{"formula": "HgCsCl₃", "sg": "I4/mcm", "xc": "HISS", "band gap calculated with HISS [eV]": 1.78, "calculated difference between the lowest direct and fundamental band gaps (E_dir − Eg) in HISS [eV]": 0.15}
{"formula": "GeP₂S", "sg": "Pmn2₁", "xc": "HISS", "band gap calculated with HISS [eV]": 1.48, "calculated difference between the lowest direct and fundamental band gaps (E_dir − Eg) in HISS [eV]": 0.11}
{"formula": "NaMoS2", "sg": "P-1", "xc": "HISS", "band gap calculated with HISS [eV]": 1.62, "calculated difference between the lowest direct and fundamental band gaps (E_dir − Eg) in HISS [eV]": 0.00}
{"formula": "Sn₃Pb₂Cs₄", "sg": "P2₁", "xc": "HISS", "band gap calculated with HISS [eV]": 1.15, "calculated difference between the lowest direct and fundamental band gaps (E_dir − Eg) in HISS [eV]": 0.12}
{"formula": "vacancy-ordered double perovskite PtCs₂I₆", "xc": "HISS", "band gap calculated with HISS [eV]": 1.46, "calculated difference between the lowest direct and fundamental band gaps (E_dir − Eg) in HISS [eV]": 0.03, "experiment": "band gap 1.3 eV (powder, experimental gap)"}
{"formula": "tetragonal InAgSe₂", "xc": "HISS", "band gap calculated with HISS [eV]": 1.31, "calculated difference between the lowest direct and fundamental band gaps (E_dir − Eg) in HISS [eV]": 0.00, "experiment": "band gap 1.2 eV (powder, optical band gap)"}
{"formula": "FeCo₃K₄O₈", "sg": "P4mm", "xc": "HISS", "band gap calculated with HISS [eV]": 4.05, "calculated difference between the lowest direct and fundamental band gaps (E_dir − Eg) in HISS [eV]": 0.02}
{"formula": "AlP", "sg": "Cmc2₁", "xc": "HISS", "band gap calculated with HISS [eV]": 3.22, "calculated difference between the lowest direct and fundamental band gaps (E_dir − Eg) in HISS [eV]": 0.04, "experiment": "AlP (zincblende, F-43m): band gap 2.45 eV (298 K, indirect)"}
{"formula": "CoCrN2", "sg": "Pna21", "xc": "HISS", "band gap calculated with HISS [eV]": 1.71, "calculated difference between the lowest direct and fundamental band gaps (E_dir − Eg) in HISS [eV]": 0.05}
{"formula": "Ac3NS3", "sg": "R3c", "xc": "HISS", "band gap calculated with HISS [eV]": 3.63, "calculated difference between the lowest direct and fundamental band gaps (E_dir − Eg) in HISS [eV]": 0.04}
{"formula": "CaC₃Cl₂", "sg": "P3̄m1", "xc": "HISS", "band gap calculated with HISS [eV]": 0.10, "calculated difference between the lowest direct and fundamental band gaps (E_dir − Eg) in HISS [eV]": 0.00}
{"formula": "Nb₂CuAcO₇", "sg": "P4/mmm", "xc": "HISS", "band gap calculated with HISS [eV]": 2.15, "calculated difference between the lowest direct and fundamental band gaps (E_dir − Eg) in HISS [eV]": 0.96}
{"formula": "Sn₂InRbSe₆", "sg": "P1", "xc": "HISS", "band gap calculated with HISS [eV]": 2.55, "calculated difference between the lowest direct and fundamental band gaps (E_dir − Eg) in HISS [eV]": 0.00}
{"formula": "Ni₃Th₃Sb₄", "sg": "I4̄3d", "xc": "HISS", "band gap calculated with HISS [eV]": 1.10, "calculated difference between the lowest direct and fundamental band gaps (E_dir − Eg) in HISS [eV]": 0.16}
{"formula": "ZnHgRb₂F₆", "sg": "Fm3̄m", "xc": "HISS", "band gap calculated with HISS [eV]": 4.73, "calculated difference between the lowest direct and fundamental band gaps (E_dir − Eg) in HISS [eV]": 0.00}
{"formula": "PdLa₆I₁₀", "sg": "P1̄", "xc": "HISS", "band gap calculated with HISS [eV]": 0.27, "calculated difference between the lowest direct and fundamental band gaps (E_dir − Eg) in HISS [eV]": 0.06}